Computed values

| formula | space group | system | method | remark | result | measured |
|---|---|---|---|---|---|---|
| CoSiTi | P6̄2m | - | HSE12s | doubtful: the average over energy may be far from the value at the Fermi level itself, and can even change the other way | density of states N(E) averaged over approximately EF ± 0.4 eV 0.319 states/eV per atom | - |
| Cu₄Sc₃Sn₂ | P31m | Zn dopant on a Cu site (9-fold site), sublattice concentration 1/12 | MACE-MPA-0 (machine-learned potential) | - | ΔE_sub -0.25 eV | - |
| Cu₂Pd₃ | P4/mmm | (001) face, 9.0 Å slab | r2SCAN | doubtful | density of states N(E) averaged over approximately EF ± 0.2 eV 0.941 states/eV per atom | - |
| Ag₂Ca₃ | P4/mbm | (100) face, 4.0 Å slab | vdW-DF-cx | doubtful: it includes the strain energy of another functional's geometry | surface energy σ 0.81 J/m² | - |
| scandium(III) telluride (Sc₂Te₃) | Fddd | (100) face, 4.1 Å slab | HSE06 | - | computed minimum direct band gap 1.596 eV | - |
| 4H-silver | - | Lu substitutional (site 2 of 2), sublattice concentration 1/36 | HSE06 | doubtful | ΔE_sub -0.79 eV | - |
| Ge₁₁Si | P31m | neutral vacant Ge site (site 2 of 5), germanium-rich, 72 atoms/cell | r2SCAN | - | energy of formation 2.67 eV | - |
| Ag₂Se₂SiTe | Imm2 | - | PET-MAD-S 1.6 (machine-learned potential) | - | volume 26.8 A^3/atom | - |
| Ag₃Co₅ | P1 | Mg dopant on an Ag site (next to 6 Ag and 6 Co), sublattice concentration 1/12 | r2SCAN | - | density of states N(E) averaged over approximately EF ± 0.4 eV 0.692 states/eV per atom; spin polarization near EF -62.71 %; net spin magnetic moment per cell 36.42 μB; largest on-site spin moment 1.960 μB | - |
| Fe₂GaMn | Fm3̄m | (110) face, 7.9 Å slab | PBEsol+DMFT | not the ground state | max. long-lived d moment (PM state) 2.826 μB; largest instantaneous d-shell moment m_inst 3.181 μB | - |
| iron monoaluminide (FeAl) | Imma | - | SCAN+rVV10 | - | computed electronic band gap 0.00 eV | FeAl (Pm-3m): band gap = 0 eV (metallic, no gap) |
| NiRh₄ | Immm | - | LDA | - | density of states N(E) averaged over approximately EF ± 0.2 eV 1.505 states/eV per atom | - |